Computed values

PtOF2, Cl substituting for F (2-fold site) in a sheet, 1 in 16; SevenNet-0 (machine-learned potential); substitution energy E_sub: 1.36 eV
Ba2LaTaO6 (R-3), Mn substituting for Ta, 1 in 4; DFT-r2SCAN; net magnetic moment of the simulation cell (spin only): 4 μ_B; maximum spin magnetic moment on a single atom: 2.646 μ_B
monoclinic In₃Ag₄Au₅ (Cm), neutral In vacancy defect (Vac_In) (next to 3 Ag, 3 Au and 6 In), 36-atom simulation cell; DFT-r2SCAN; maximum host-atom displacement: 0.413 Å
Co2PtAl4 (C2/m); PET-OMat-S (machine-learned potential); volume: 13.8 Å^3/atom
rhombohedral Sn₂Ca (R3̄m); DFT-HSE06 (remark: doubtful: it includes the strain energy of another functional's geometry); ΔE_f: -0.49 eV per atom
GaAl5As4Sb2 (P3m1), neutral As vacancy (site 3 of 4), 48-atom cell, from the pure elements; DFT-PBEsol; formation energy: 3.70 eV
orthorhombic Al₂SiO₅ (Pnnm), Hg-on-Al substitution (Hg_Al) (5-fold site), substitution level 1/8; DFT-HSE06; substitution energy E_sub: 10.06 eV
KBr3 (P-1), (001) surface, 14.0 Å film; DFT-r2SCAN; valence band maximum below the vacuum level: 6.43 eV
zinc-blende ZnS (F-43m), Te substituting for S, 1 in 16; DFT-HSE06 (remark: doubtful: it includes the strain energy of another functional's geometry); substitution energy E_sub: 1.09 eV
monoclinic Zn₅Pd₆Fe (C2/m); DFT-PBEsol; N(E) within ~0.4 eV of E_F: 0.426 states/eV per atom; spin polarization around the Fermi energy: -44.15 %; maximum spin magnetic moment on a single atom: 3.131 μ_B
tetragonal CuPd₆Nb (P4/mmm), Co-on-Cu substitution (Co_Cu), substitution level 1/4; BEEF-vdW (remark: doubtful: it includes the strain energy of another functional's geometry); substitution energy E_sub: 0.64 eV
tetragonal PtHfSr (P4/nmm), Zr-on-Hf substitution (Zr_Hf), substitution level 1/8; DFT-r2SCAN; substitution energy E_sub: 0.02 eV
sanguite (potassium trichloridocuprate(II)), (001) slab, 8.6 Å slab; DFT-HSE06 (remark: not the ground state); net magnetic moment μ: 0.10 μ_B/atom
hexagonal Zn₃Mg₆Sr₂ (P6̄2m); TM (remark: doubtful: it includes the strain energy of another functional's geometry); ΔE_f: 0.00 eV per atom
rhombohedral Rh₄YMgSb₂(112̄0) surface (R3̄m), 6.7 Å slab; DFT-HSE06; calculated band-gap energy: 0.00 eV
hexagonal Ti₃C₂As (P6₃/mmc), Si-on-C substitution (Si_C), substitution level 1/16; DFT-r2SCAN; unit-cell parameter a: 3.196 Å; c-axis lattice parameter: 16.91 Å; mean distance between the dopant and its 6 nearest neighbours: 2.347 Å; relative change in volume per atom: 2.255 %
tetragonal V₃B₂ (P4/mbm), Ni-on-vanadium substitution (Ni_V) (12-fold site), Ni doping level: 8.33%; DFT-r2SCAN; unit-cell parameter a: 5.669 Å; c-axis lattice parameter: 3.000 Å; mean distance between the dopant and its 12 nearest neighbours: 2.479 Å; relative change in volume per atom: -1.332 %
monoclinic W₂NbS₃Te₃ (Cm), neutral W vacancy defect (Vac_W) (10-fold site), 27-atom simulation cell; vdW-DF3-opt2; N(E) within ~0.4 eV of E_F: 0.460 states/eV per atom
rhombohedral AgPt₂Sc₄(101̄1) surface (R3̄m), 7.9 Å slab; DFT-r2SCAN; work function Φ: 3.14 eV
aluminium arsenide (AlAs); DFT-r2SCAN; ΔE_f: -0.63 eV per atom; vs lab value: formation enthalpy = -27.8 kcal/mol (298 K)
tetragonal Pb₂SeTe(100) surface (I4₁/amd), 9.4 Å slab; HISS+SOC; calculated E_g^dir: 0.326 eV; vs lab value: bulk PbSe0.5Te0.5 (alloy, Fm-3m): band gap = 0.3 eV (300 K, optical gap)
trigonal Al₂Ga₄P₃Sb₃ (P3m1), neutral Al vacancy defect (Vac_Al) (next to 3 P and 1 Sb), 36-atom cell, chemical potentials of the pure elements; AM05 (remark: doubtful: it includes the strain energy of another functional's geometry); formation energy: 2.63 eV
orthorhombic Cu₂Au₂Ni₃CoN₂ (Fmmm); SevenNet-0 (machine-learned potential); bulk modulus B: 151 GPa
NaCl-type neptunium monoselenide; DFT-HSE06; N(E) within ~0.2 eV of E_F: 1.020 states/eV per atom; spin polarization around the Fermi energy: 59.22 %; maximum spin magnetic moment on a single atom: 3.603 μ_B; vs lab value: ordered moment = 1.3 μB (for Np)
Co5GaBC (Imm2); DFT-HSE06 (remark: doubtful: it relaxed to a cell whose proportions differ from the given one's by over 8%); ΔE_f: 0.00 eV per atom
MoMnFeGa (F-43m); DFT-PBEsol; bulk modulus B: 257 GPa
monoclinic Sn₂Au₂Pd (C2/c); DFT-PBEsol; lowest optical phonon frequency at Γ (imaginary shown as negative): 38.11 cm^-1
rhombohedral V₆Ta₇ (R3̄m); DFT-PBEsol; C33: 286.9 GPa; C44: 54.52 GPa; VRH Poisson's ratio: 0.382; v_L (polycrystal): 4.689 km s⁻¹; v_t (polycrystal): 2.053 km s⁻¹; elastic-constant Debye temperature T_D: 275.7 K
tetragonal Ca₂Ba₂As₂O (I4/mmm), Ge-on-As substitution (Ge_As), substitution level 1/10; DFT-HSE06 (remark: doubtful); calculated widest band gap in the vicinity of the Fermi level: 0.514 eV
cubic ZnRhSb (F4̄3m), Bi-on-Sb substitution (Bi_Sb), substitution level 1/8; DFT (LDA) (remark: doubtful: it includes the strain energy of another functional's geometry); substitution energy E_sub: 0.63 eV
Au4SnSiSb2 (Imma); HISS; volume: 21.4 Å^3/atom
tetragonal GaAg₂BO₄ (I4̄), Cd-on-Ga substitution (Cd_Ga), substitution level 1/5; DD-r2SCANH (remark: doubtful: the k-mesh, or the interpolation on it, may be too coarse); calculated widest band gap in the vicinity of the Fermi level: 1.823 eV